Calculations on the (10-10) facet of Mg6MnGa2 (space group P-62m) (slab thickness = 13.9 Å) with vdW-DF-cx (remark: not the ground state; doubtful) yield a spin polarization near the Fermi level of -38.96 %.
With LAK, we obtain for a sheet of HRhS2 a computed width of the largest electronic gap close to E_F of 1.088 eV and a computed gap between the highest occupied and lowest unoccupied levels of 1.088 eV.
Calculations on SrYGa4 (space group I-4m2) with HSE yield a computed band-gap energy of 0.00 eV.
With GGA-PBEsol, we obtain for the (110) facet of Mg2NbIr (space group F-43m) (slab thickness = 4.5 Å) a surface formation energy of 1.49 J/m2.
Calculations on a Ni atom occupying an Al lattice site in LaGa6Al (space group P4/mmm) (substitution level 1/4) with r2SCAN+rVV10 (remark: doubtful) yield an energy of substitution of -1.26 eV.
Calculations on the (11-20) surface of HfTe (space group P-6m2) (9.2 Å film) with r²SCAN yield an electronic density of states near the Fermi level (within about 0.2 eV) of 0.497 states/eV per atom.
With GGA-PBEsol, we obtain for HfZr4C5 (space group I4/mmm) an electronic density of states near the Fermi level (within about 0.2 eV) of 0.139 states/eV per atom, a Hill shear modulus of 174.1 GPa, an E_Hill of 420.4 GPa, an elastic stiffness c11 of 465.8 GPa, an elastic stiffness c12 of 144.9 GPa and an elastic stiffness c13 of 106.8 GPa.
Calculations on the (10-10) facet of cadmoselite (CdSe) (slab thickness = 14.9 Å) with GGA-PBEsol yield a surface formation energy of 0.30 J/m2.
Calculations on the (010) facet of Zr2TiN2 (space group C2/m) (slab thickness = 4.6 Å) with HSE yield a computed band-gap energy of 0.00 eV.
With GGA-PBEsol, we obtain for BaSrPt2Ga2 (space group P-3m1) a bulk modulus B_0 of 66 GPa.
Calculations on a Ge atom occupying an In lattice site in tetragonal Rb2KInF6 (substitution level 1/4) with r²SCAN yield an energy of substitution of 2.60 eV.
With HISS, we obtain for Ba5SSe4 (space group Immm) a computed smallest valence-to-conduction band gap at the same k-point of 3.220 eV and an orientationally averaged effective hole mass (harmonic average) of 0.525 m_e.
With r2SCAN+D3(BJ)-ATM, we obtain for the (100) facet of Pd3Ag4 (space group Immm) (slab thickness = 7.0 Å) an electronic density of states near the Fermi level (within about 0.2 eV) of 0.384 states/eV per atom.
With r²SCAN, we obtain for Ni4Ag3In3 (space group P-3m1) a unit-cell edge length a of 4.294 angstrom and a c-axis length of 10.40 angstrom.
Calculations on Sn8As6SeS (space group Immm) with GGA-PBEsol yield a bulk modulus B_0 of 69 GPa.
Calculations on a Cl atom occupying a Se lattice site in HfGeSe (space group P4/nmm) (substitution level 1/16) with HSE (remark: doubtful: it includes the strain energy of another functional's geometry) yield an energy of substitution of 1.04 eV.
With HSEsol+SOC, we obtain for Au2AgIn (space group I-4m2) an electronic density of states near the Fermi level (within about 0.2 eV) of 0.258 states/eV per atom and a Fermi-surface average of v_F of 11.97 10⁵ m/s.
When undoped MgTe (F-43m) is measured, the band gap is 3.5 eV (quoted in the Experimental column of Table 1). Calculations on Ge substituting for Mg in NiAs-type MgTe (space group P63/mmc) (1 in 24) with mTASK yield a computed width of the largest electronic gap close to E_F of 2.920 eV and a computed gap between the highest occupied and lowest unoccupied levels of 2.920 eV.
Calculations on a Co atom occupying a Ni lattice site in O1-NiO2 (space group P-3m1) (substitution level 1/9) with r2SCAN+rVV10 yield a net spin magnetization integrated over the cell of 1 μ_B and a largest atomic spin magnetic moment of 0.837 μ_B.
With DFT-LDA, we obtain for the (11-20) facet of AgRu (space group R-3m) (slab thickness = 9.5 Å) (remark: doubtful: it includes the strain energy of another functional's geometry) a surface formation energy of 2.17 J/m2.
With r2SCAN+SOC, we obtain for a Cd atom occupying a Ga lattice site (2-fold site) in SrNi2Ga9 (space group P6/mmm) (substitution level 1/18) an electronic density of states near the Fermi level (within about 0.4 eV) of 0.315 states/eV per atom.
With r²SCAN, we obtain for a neutral Ir-on-Co antisite (next to 6 Co and 6 Ir) in Ir3Co5 (space group I4/mmm) (32-atom cell) an average outward displacement of the defect's nearest neighbors of 0.030 angstrom and a greatest distance moved by any host atom of 0.047 angstrom.
With r2SCAN+SOC, we obtain for Ge substituting for Si (3-fold site) in Yb3Si5 (space group P31m) (1 in 15) (remark: doubtful: it includes the strain energy of another functional's geometry) an energy of substitution of 0.11 eV.
Calculations on Sn3Ge6Si14P (space group P1) (two solute atoms far from each other) with GGA-PBEsol (remark: doubtful) yield an energy change ΔE on forming the pair from isolated defects of 0.645 eV.
With r²SCAN, we obtain for the (100) facet of AuAg (space group Pmma) (slab thickness = 11.9 Å) a work function of 4.78 eV.
With GGA-PBEsol, we obtain for neutral Cu on the Ga site in CuCd2GaS4 (space group Cm) (32-atom supercell, referenced to the pure elements) an E_f of 1.48 eV.
Calculations on a Li atom occupying a Cu lattice site in cubic KCuF3 (substitution level 1/7) with GGA-PBEsol yield an energy of substitution of -2.84 eV.
With HSE, we obtain for a neutral Ca monovacancy in CaNiCuSi2 (space group I-4m2) (25-atom simulation cell) an electronic density of states near the Fermi level (within about 0.4 eV) of 0.387 states/eV per atom.
In experiments on undoped YNbO4 (monoclinic fergusonite, C2/c), the band gap is 4.55 eV (powder, UV-vis diffuse reflectance). With TM, we obtain for a Gd atom occupying a Nb lattice site in fergusonite YNbO4 (space group C2/c) (substitution level 1/4) a computed width of the largest electronic gap close to E_F of 2.809 eV and a computed gap between the highest occupied and lowest unoccupied levels of 0.528 eV.
With GGA-PBEsol, we obtain for a neutral Al vacancy (site 1 of 2) in HfZr2Rh2NiAl3 (space group Cm) (27-atom cell, from the pure elements) an E_f of 2.88 eV.
With HSE, we obtain for the (11-20) facet of ordered Mg0.5Cd0.25Hg0.25Se (space group P3m1) (slab thickness = 10.7 Å) an ionization potential (IP) of 6.18 eV.
Calculations on SiBi3O7 (space group C222_1) with SevenNet-l3i5 (machine-learned potential) yield a formation energy per atom of -1.46 eV atom⁻¹.